Calculated properties

When Ti4CN3 (I4/mmm) is calculated with r2SCAN meta-GGA, the magnetic moment is 0.00 μB/atom.
When Ta4GeC2 (Cmcm) is calculated with r2SCAN meta-GGA, the ρ is 14.20 g/cm^3, the ΔE vs. competing phases is 61 meV/atom, the atomisation energy per atom is 7.83 eV/atom and the Fermi-level density of states is 0.34 per eV per atom.
When SiSe (Cmc21) is calculated with r2SCANh, the calculated min. direct gap is 1.09 eV, the bandgap calculated with spin–orbit coupling (SOC) is 1.00 eV, the ρ is 3.48 g/cm^3 and the ΔE vs. competing phases is 56 meV/atom.
When Hg3SeS2 (Cc) is calculated with Boltzmann equation in r2SCAN, the mode-averaged phonon linewidth normalized by frequency at room temperature with the r2SCAN meta-GGA is 13.7 %.
When BaMg2Sb2 (P-3m1) is calculated with r2SCAN+U, the volume per atom is 32.6 Å³ per atom. Measurements on it find a volume of 31.92 Å³/atom (diffraction).
We ran r2SCAN meta-GGA on Tl2MnSnSe4 (I-42m) and found that its formation energy is -0.61 eV/atom.
When YMgGa (P-62m) is calculated with r2SCAN meta-GGA, the spectrally averaged (400–700 nm) volume-normalised absorption of a small nanosphere in water is 15.0 μm² per μm³.
We ran r2SCAN+rVV10 on Nd3TaO7 (Cmcm) and found that its shear modulus G is 83 GPa and its elastic modulus (E) is 209 GPa.
When TlSn2Se3 (P-3m1) is calculated with r2SCAN+rVV10, the volume per atom is 27.1 Å³ per atom.
We ran r2SCAN meta-GGA on AlSiCN (Pca21) and found that its bulk elastic modulus is 218 GPa.
When Cu5ZnP (P4/mmm) is calculated with r2SCAN meta-GGA, the root-mean-square band velocity at E_F is 8.03 10⁵ m/s, the plasma frequency along the a axis is 6.50 eV, the plasma frequency along the b axis is 6.50 eV and the Drude plasma frequency for E ∥ c is 6.72 eV.
We ran r2SCAN meta-GGA on Mo3Pd (Pm-3n) and found that its ρ is 10.65 g/cm^3, its ΔE vs. competing phases is 143 meV/atom, its atomisation energy per atom is 5.13 eV/atom and its Fermi-level density of states is 0.96 per eV per atom.
When Cu2BeSnTe4 (I-4) (temperature: 300, mass of: Be, mass: 65.4) is calculated with Boltzmann equation in r2SCAN+rVV10, with Be's mass set to 65.4, the directionally averaged κ_L at room temperature from the r2SCAN phonon BTE with one element's mass altered is 9.23 W/m-K, the largest eigenvalue of κ_lat (r2SCAN, phonon BTE, T = 300 K, one element's mass altered) is 9.65 W/m-K, the r2SCAN BTE phonon thermal conductivity κ_ph in the direction of poorest heat conduction at room temperature, with one element assigned a different mass is 8.41 W/m-K, the r2SCAN-BTE phonon thermal conductivity anisotropy factor (highest/lowest direction) at room temperature after changing the atomic mass of one element is 1.15, the mean phonon thermal conductivity of the isotopically pure crystal at room temperature from the Boltzmann transport equation in r2SCAN, with the mass of one element altered is 9.43 W/m-K and the mean fractional linewidth ⟨Γ/ω⟩ at room temperature from the phonon BTE (r2SCAN, one element assigned a different mass) is 0.98 %.
We ran r2SCAN+U on Sr12Mn6O23 (P-1) (remark: the magnetic order is undecided) and found that its magnetic moment is 0.00 μB/atom.
When ordered CdTe0.2Se0.8 (P3m1) is calculated with r2SCAN+rVV10, the bulk elastic modulus is 51 GPa.
We ran r2SCAN meta-GGA on ordered Mg0.25Cd0.25Zn0.5S (I-42m) and found that its volume per atom is 21.6 Å³ per atom.
When Mg2TeS (I-42d) is calculated with r2SCAN+rVV10, the phononic thermal conductivity κ_ph parallel to the crystallographic a axis at room temperature from the BTE at the r2SCAN level is 8.57 W/m-K, the b-axis lattice thermal conductivity at room temperature from the Boltzmann transport equation with r2SCAN is 8.57 W/m-K, the c-axis lattice thermal conductivity at room temperature from the Boltzmann transport equation with r2SCAN is 8.22 W/m-K, the Λ_50 at room temperature (phonon BTE, r2SCAN) is 139.7 nm, the isotropic average of the lattice thermal conductivity tensor at room temperature without isotopic disorder (phonon Boltzmann equation, r2SCAN meta-GGA) is 8.78 W/m-K and the four-phonon contribution to the total scattering rate of heat-carrying phonons at room temperature (BTE, r2SCAN) is 10.1 %.
When MgSe (Fm-3m) (temperature: 300, grain: 20) is calculated with Boltzmann equation in PET-MAD, on a structure that the potential relaxed and DFT didn't, the average lattice thermal conductivity at room temperature for a grain size of 20 nm (BTE, machine-learning potential) is 3.42 W/m-K.
We ran r2SCAN meta-GGA on SrPtO3 (Pm-3m) and found that its shear modulus G is 71 GPa and its elastic modulus (E) is 187 GPa.
When PtO (211) (P42/mmc) is calculated with r2SCAN meta-GGA, the vacuum work function is 5.93 eV.
We ran Boltzmann equation in r2SCAN on rock-salt SrO (Fm-3m) and found that its proportion of κ_L due to wave-like phonon tunnelling at room temperature (Boltzmann equation, r2SCAN) is 0.84 %, its anisotropy factor κ_lat(max)/κ_lat(min) at room temperature from the BTE with the r2SCAN meta-GGA is 1.00, its lattice thermal conductivity along the least conductive direction at room temperature (r2SCAN) is 13.31 W/m-K, its mean relative spectral width of the phonon modes at room temperature from Boltzmann transport theory at the r²SCAN level is 2.87 % and its r2SCAN BTE lattice thermal conductivity at room temperature, averaged over x, y and z is 13.31 W/m-K. When it is measured, the thermal conductivity is 10 W/(m K) (ceramic, 298 K).
We ran r2SCAN+rVV10 on LiGeF3 (R3m) and found that its bulk elastic modulus is 29 GPa.
When Lu2UO6 (P321) (temperature: 900, carriers: electrons, doping: 19) is calculated with r2SCAN meta-GGA, the longitudinal elastic constant supplied to AMSET is 206 GPa.
When CaRhP (P213) is calculated with r2SCAN meta-GGA, the magnetic moment is 0.00 μB/atom.